Calculated properties

Formula, Symmetry, observed, Functional, Result
MnYO4, "I4_1/amd, tetragonal", -, r2SCAN+U, gap slope with pressure 3.9 meV/GPa; calculated gap slope with log volume -0.52 eV; calculated least direct gap slope with log volume -1.00 eV; log moment slope with log volume 0.24; hydrostatic bulk modulus 132 GPa
MnTe6O13, "R-3, rhombohedral", -, r2SCAN+U, gap slope with pressure -27.6 meV/GPa; calculated gap slope with log volume 1.16 eV; calculated least direct gap slope with log volume 1.13 eV; log moment slope with log volume 0.04; hydrostatic bulk modulus 42.0 GPa
C6H4CoN4O2, "P2_12_12_1, orthorhombic", -, r2SCAN+rVV10, gap slope with pressure -20.4 meV/GPa; calculated gap slope with log volume 0.27 eV; calculated least direct gap slope with log volume 0.28 eV; log moment slope with log volume -0.01; hydrostatic bulk modulus 13.3 GPa
AgCuSc2O4, P-6m2, -, DFT-r2SCAN, gap slope with pressure 19.6 meV/GPa; calculated gap slope with log volume -2.70 eV; calculated least direct gap slope with log volume 0.06 eV; hydrostatic bulk modulus 137 GPa
CuSr2O3, "Immm, orthorhombic", -, DFT-r2SCAN, gap slope with pressure 2.3 meV/GPa; calculated gap slope with log volume -0.24 eV; calculated least direct gap slope with log volume -0.23 eV; log moment slope with log volume 0.10; hydrostatic bulk modulus 106 GPa
LaAg3S3, R-3, -, DFT-r2SCAN, gap slope with pressure 13.6 meV/GPa; calculated gap slope with log volume -0.80 eV; calculated least direct gap slope with log volume -0.80 eV; hydrostatic bulk modulus 58.6 GPa
SrSe2, "Pnma, orthorhombic", -, r2SCAN+rVV10, gap slope with pressure 25.2 meV/GPa; calculated gap slope with log volume -1.31 eV; calculated least direct gap slope with log volume -1.11 eV; hydrostatic bulk modulus 52.0 GPa
In2Ag2GeS6, "Cc, monoclinic", -, DFT-r2SCAN, gap slope with pressure -26.6 meV/GPa; calculated gap slope with log volume 0.97 eV; calculated least direct gap slope with log volume 0.97 eV; hydrostatic bulk modulus 36.5 GPa
YFeO3, P63/mmc, -, r2SCAN+U, gap slope with pressure -3.3 meV/GPa; calculated gap slope with log volume 0.57 eV; calculated least direct gap slope with log volume 0.59 eV; log moment slope with log volume 0.08; hydrostatic bulk modulus 175 GPa
Ni-diopside (NiCaSi2O6), -, "bulk modulus = 124 GPa (single crystal, single-crystal X-ray P-V data to 7.76 GPa)", r2SCAN+U, gap slope with pressure 24.5 meV/GPa; calculated gap slope with log volume -2.96 eV; log moment slope with log volume 0.00; hydrostatic bulk modulus 121 GPa
AuRbH, "Cmmm, orthorhombic", -, r2SCAN+rVV10, gap slope with pressure -98.2 meV/GPa; calculated gap slope with log volume 1.84 eV; calculated least direct gap slope with log volume 0.61 eV; hydrostatic bulk modulus 18.7 GPa
GaCu2SbS4, "Pmn2_1, orthorhombic", -, DFT-r2SCAN, gap slope with pressure 8.3 meV/GPa; calculated gap slope with log volume -0.59 eV; calculated least direct gap slope with log volume -0.44 eV; hydrostatic bulk modulus 71.3 GPa
Y4O4Se3, "Amm2, orthorhombic", -, DFT-r2SCAN, gap slope with pressure 13.4 meV/GPa; calculated gap slope with log volume -1.27 eV; calculated least direct gap slope with log volume -1.27 eV; hydrostatic bulk modulus 94.8 GPa
C10H10ClNO3, "P2_1, monoclinic", -, r2SCAN+rVV10, gap slope with pressure -88.8 meV/GPa; calculated gap slope with log volume 1.21 eV; calculated least direct gap slope with log volume 1.16 eV; hydrostatic bulk modulus 13.6 GPa
TaBi2AgO6, "P2_1/c, monoclinic", -, DFT-r2SCAN, gap slope with pressure -23.5 meV/GPa; calculated gap slope with log volume 1.57 eV; calculated least direct gap slope with log volume 1.93 eV; hydrostatic bulk modulus 66.7 GPa
WMnO4, "P2/c, monoclinic", "bulk modulus = 131 GPa (single crystal, high-pressure single-crystal diffraction of Macavei and Schulz)", r2SCAN+U, gap slope with pressure -35.5 meV/GPa; calculated gap slope with log volume 4.89 eV; calculated least direct gap slope with log volume 5.20 eV; log moment slope with log volume 0.11; hydrostatic bulk modulus 138 GPa
BiAgOTe, "P4/nmm, tetragonal", -, DFT-r2SCAN, gap slope with pressure 48.6 meV/GPa; calculated gap slope with log volume -3.49 eV; calculated least direct gap slope with log volume -3.88 eV; hydrostatic bulk modulus 71.8 GPa
TiCuTlTe3, "P2_1/m, monoclinic", -, r2SCAN+rVV10, gap slope with pressure -15.7 meV/GPa; calculated gap slope with log volume 0.55 eV; calculated least direct gap slope with log volume 0.49 eV; hydrostatic bulk modulus 34.8 GPa
MgCsPO4, "P2_1/c, monoclinic", -, DFT-r2SCAN, gap slope with pressure 152 meV/GPa; calculated gap slope with log volume -5.93 eV; calculated least direct gap slope with log volume -6.16 eV; hydrostatic bulk modulus 39.0 GPa
beta-HfNBr, -, -, r2SCAN+rVV10, gap slope with pressure -42.2 meV/GPa; calculated gap slope with log volume 1.82 eV; calculated least direct gap slope with log volume -0.59 eV; hydrostatic bulk modulus 43.0 GPa
ullmannite-type IrBiTe, -, -, DFT-r2SCAN, gap slope with pressure 22.2 meV/GPa; calculated gap slope with log volume -2.66 eV; calculated least direct gap slope with log volume -0.82 eV; hydrostatic bulk modulus 120 GPa
C11H11N3O2S, "P-1, triclinic", -, r2SCAN+rVV10, gap slope with pressure -158 meV/GPa; calculated gap slope with log volume 1.90 eV; calculated least direct gap slope with log volume 1.79 eV; hydrostatic bulk modulus 12.0 GPa
Ca2BiHfO6, R3, -, DFT-r2SCAN, gap slope with pressure 0.6 meV/GPa; calculated gap slope with log volume -0.07 eV; calculated least direct gap slope with log volume -0.19 eV; log moment slope with log volume 0.13; hydrostatic bulk modulus 129 GPa
SnCaSr, "P2_1/m, monoclinic", -, DFT-r2SCAN, gap slope with pressure -38.4 meV/GPa; calculated gap slope with log volume 1.24 eV; calculated least direct gap slope with log volume 1.24 eV; hydrostatic bulk modulus 32.2 GPa
ordered MgSe0.2S0.8, "I4/mmm, tetragonal", -, DFT-r2SCAN, gap slope with pressure 26.6 meV/GPa; calculated gap slope with log volume -2.03 eV; calculated least direct gap slope with log volume -2.06 eV; hydrostatic bulk modulus 76.3 GPa
Al10Si2O19, "Pm, monoclinic", "Al5SiO9.5 (alloy, mullite, Pbam): bulk modulus = 169.4 GPa (single crystal, 298 K, derived from single-crystal elastic constants, Brillouin spectroscopy)", DFT-r2SCAN, gap slope with pressure 23.7 meV/GPa; calculated gap slope with log volume -2.73 eV; calculated least direct gap slope with log volume -2.62 eV; hydrostatic bulk modulus 115 GPa
O-form P2O5, -, P2O5 (amorphous): bulk modulus = 25.3 GPa, DFT-r2SCAN, gap slope with pressure 53.1 meV/GPa; calculated gap slope with log volume -1.73 eV; calculated least direct gap slope with log volume -1.73 eV; hydrostatic bulk modulus 32.5 GPa
AlGd3O6, "Cmc2_1, orthorhombic", -, DFT-r2SCAN, gap slope with pressure 15.1 meV/GPa; calculated gap slope with log volume -2.20 eV; log moment slope with log volume 0.02; hydrostatic bulk modulus 146 GPa
SrSiO3, "P2_12_12_1, orthorhombic", SrSiO3 (Pm-3m): bulk modulus = 211 GPa (diamond-anvil cell P-V data), DFT-r2SCAN, gap slope with pressure 82.6 meV/GPa; calculated gap slope with log volume -5.30 eV; calculated least direct gap slope with log volume -6.08 eV; hydrostatic bulk modulus 64.2 GPa
triclinic H3BO3, -, -, r2SCAN+rVV10, gap slope with pressure 149 meV/GPa; calculated gap slope with log volume -2.15 eV; calculated least direct gap slope with log volume -1.73 eV; hydrostatic bulk modulus 14.4 GPa
ordered Ba0.5Ca0.5O, "Pnma, orthorhombic", -, DFT-r2SCAN, gap slope with pressure -1.5 meV/GPa; calculated gap slope with log volume 0.12 eV; calculated least direct gap slope with log volume 0.12 eV; hydrostatic bulk modulus 83.4 GPa
bartelkeite (PbFeGe3O7(OH)2·H2O), -, -, r2SCAN+U, gap slope with pressure 12.7 meV/GPa; calculated gap slope with log volume -1.30 eV; calculated least direct gap slope with log volume -1.33 eV; log moment slope with log volume 0.01; hydrostatic bulk modulus 102 GPa